First-principles data

[DFT (PBEsol)] RhMg in Pm-3m, cubic, lattice fixed to that of RhAl: phonon-limited resistivity at 300 K = 3.6 μΩ cm
[DFT (PBE)] VNbCP in R3m, rhombohedral: density of states within about 0.2 eV of the Fermi level = 0.598 states/eV per atom, mean Fermi velocity = 3.380 10⁵ m/s
[DFT (PBEsol)] beta-cristobalite SiO2 in I-42d, tetragonal, (110)-plane biaxial strain: -3%: longitudinal speed of sound in a polycrystal = 5.139 km/s, transverse speed of sound in a polycrystal = 3.334 km/s, elastic Debye temperature = 448.6 K; vs observed: unstrained SiO2 (amorphous): longitudinal speed of sound 5970 m/s, or 5.97 km/s (293 K), transverse speed of sound 3.76 km/s; unstrained SiO2 (quartz, P3121): Debye temperature 560 K (single crystal, low-temperature limit)
[DFT (PBE)] TaC in P-6m2, hexagonal, lattice fixed to that of WC: density of states within about 0.2 eV of the Fermi level = 0.711 states/eV per atom, mean Fermi velocity = 4.176 10⁵ m/s
[PBE0@PBE] BN in P6_3/mmc, hexagonal: computed smallest direct gap = 7.193 eV; vs observed: BN (hexagonal layered, P63/mmc): smallest direct gap 6.36 eV (film, 300 K, photocurrent excitation spectroscopy)
[DFT (PBEsol)] zinc-blende BP in F-43m, cubic, -0.5% [110] uniaxial strain: volume = 11.5 Å³/atom; vs observed: unstrained BP (F-43m): volume 11.77 Å³/atom (diffraction)
[DFT (PBEsol)] BaH2 in Fm-3m: Poisson's ratio (Hill average) = 0.257, longitudinal speed of sound in a polycrystal = 3.790 km/s, transverse speed of sound in a polycrystal = 2.167 km/s, elastic Debye temperature = 262.4 K
[MACE-MPA-0 (machine-learned potential)] Ta2VN3 in P-6, hexagonal: elastic constant C44 = 76.63 GPa, Poisson's ratio (Hill average) = 0.372, longitudinal speed of sound in a polycrystal = 5.282 km/s, transverse speed of sound in a polycrystal = 2.385 km/s, elastic Debye temperature = 365.8 K
[DFT (PBEsol)] CaC2-I, +0.5% [110] uniaxial strain (remark: without LO-TO splitting): highest zone-center phonon frequency = 1862 cm-1; vs observed: unstrained CaC2 (I4/mmm): highest zone-centre phonon 1858 cm⁻¹ (Raman)
[DFT-LDA] Ni3C in P6_322, hexagonal (remark: doubtful: it includes the strain energy of another functional's geometry): formation energy = 0.01 eV/atom; vs observed: Ni3C (R-3c): formation enthalpy 0.0998 eV/atom (298 K)
[DFT (PBEsol)] CdHgSeTe in P3m1, trigonal: elastic constant C44 = 11.37 GPa, Poisson's ratio (Hill average) = 0.365, longitudinal speed of sound in a polycrystal = 3.044 km/s, transverse speed of sound in a polycrystal = 1.405 km/s, elastic Debye temperature = 149.2 K
[SevenNet-l3i5 (machine-learned potential)] NaTaAs2 in R-3m, rhombohedral: lowest optical phonon at the zone centre (negative if imaginary) = 89.75 cm⁻¹
[DFT (PBEsol)] TiAlN2 in P-4m2, tetragonal: elastic constant C13 = 155.1 GPa, elastic constant C33 = 288.2 GPa, elastic constant C44 = 98.29 GPa, Poisson's ratio (Hill average) = 0.316, longitudinal speed of sound in a polycrystal = 9.059 km/s, transverse speed of sound in a polycrystal = 4.695 km/s
[PET-OMAD-S (machine-learned potential)] RuCoSi2 in P4/mmm, tetragonal: shear modulus (Hill average) = 98.08 GPa, Young's modulus (Hill average) = 259.1 GPa, elastic constant C11 = 361.3 GPa, elastic constant C12 = 194.8 GPa, elastic constant C13 = 156.3 GPa, elastic constant C33 = 430.2 GPa
[PET-OMat-S (machine-learned potential)] WC-type NbN: volume = 11.1 Å³/atom; vs observed: volume 10.44 Å³/atom (diffraction)
[PET-OMat-S (machine-learned potential)] VMoC in P3m1, trigonal: lowest optical phonon at the zone centre (negative if imaginary) = 199.2 cm⁻¹
[DFT (PBEsol)] zinc-blende AlAs in F-43m, -0.5% uniaxial strain along [111]: volume = 22.8 Å³/atom; vs observed: unstrained AlAs (F-43m): volume 22.67 Å³/atom (diffraction)
[PBE+D3(BJ)] 3C-SiC, -2% [110] uniaxial strain: volume = 10.1 Å³/atom; vs observed: unstrained SiC (F-43m): volume 10.35 Å³/atom (diffraction)
[DFT (PBEsol)] 2H-AgAlO2, under 4 GPa: volume = 10.7 Å³/atom; vs observed: AgAlO2 (P63/mmc) at ambient pressure: volume 11.09 Å³/atom (diffraction)
[PET-OMat-S (machine-learned potential)] antifluorite Rb2S in Fm-3m: mean lattice thermal conductivity at 300 K = 1.933 W/(m K), mean lattice thermal conductivity at 300 K with a single isotope of each element = 1.941 W/(m K)
[DFT (PBE)] AgAl in P-3m1, trigonal: volume = 17.0 Å³/atom; vs observed: AgAl (R-3m): volume 17.18 Å³/atom (diffraction)
[HSE06@PBE] antifluorite K2S, +1% [111] uniaxial strain: computed band gap = 3.34 eV
[PBE0] In2GaN3 in I4/mmm, tetragonal: computed smallest direct gap = 2.635 eV
[RPBE] ZnO in F-43m, cubic: volume = 12.8 Å³/atom; vs observed: ZnO (P63mc): volume 11.80 Å³/atom (diffraction)
[DFT (PBEsol)] AuIn2 in Fm-3m, +3% biaxial strain in the (111) plane, other dimensions held: resistivity times mean free path, ρλ (in the basal plane) = 11.89 10⁻¹⁶ Ω m², resistivity times mean free path, ρλ (along c) = 12.00 10⁻¹⁶ Ω m², mean in-plane stress, positive in tension = 4.024 GPa
[PET-OMAD-S (machine-learned potential)] LaNi2P2 in I4/mmm, tetragonal: volume = 14.9 Å³/atom; vs observed: volume 15.47 Å³/atom (diffraction)
[rev-vdW-DF2] Co2HfSi2 in I4/mmm, tetragonal: computed band gap = 0.00 eV
[DFT (PBEsol)] calcite-type ScBO3: lattice constant a = 4.765 Å, lattice constant c = 15.22 Å, density = 3.455 g/cm³, mean distance to the nearest neighbour = 1.531 Å, shortest distance from B to its first shell of neighbours = 1.384 Å, longest distance from B to its first shell of neighbours = 1.384 Å; vs observed: a = 4.748, c = 15.262 Å (diffraction), density 3.45 g/cm³ (calcite type)
[DFT (PBEsol)] ZrO2 in P42/nmc, +2% biaxial strain in the (001) plane: volume = 11.5 Å³/atom; vs observed: unstrained ZrO2 (P42/nmc): volume 11.16 Å³/atom (diffraction)
[r2SCAN meta-GGA] rock-salt HfN in Fm-3m, cubic, under 12 GPa: density of states within about 0.2 eV of the Fermi level = 0.282 states/eV per atom, mean Fermi velocity = 11.66 10⁵ m/s
[DFT (PBEsol)] GaP, (001)-plane biaxial strain: +0.75%: volume = 20.3 Å³/atom; vs observed: unstrained GaP (F-43m): volume 20.24 Å³/atom (diffraction)
[DFT (PBEsol)] Sc2GaN3 in I4/mmm, tetragonal, -3% [001] uniaxial strain: mean transverse strain = 0.942 %